tolovkite (IrSbS) [P2$_{1}$3, No. 198] by PET-OMat-S (machine-learned potential) -> volume 18.9 Å³/atom; vs lab value: IrSbS (Pca21): volume = 18.23 Å³/atom (diffraction)
monoclinic ScIn$_{2}$Ga$_{2}$N$_{5}$ [Cm, No. 8] by PET-MAD-S 1.6+D3(BJ) (machine-learned potential) -> volume 13.5 Å³/atom
orthorhombic Ta$_{6}$RhPt$_{5}$ [Immm, No. 71] by PBEsol -> volume 15.8 Å³/atom
triclinic Ba$_{3}$Hf$_{3}$As$_{2}$P$_{4}$ [P-1, No. 2] by r2SCAN -> volume 25.2 Å³/atom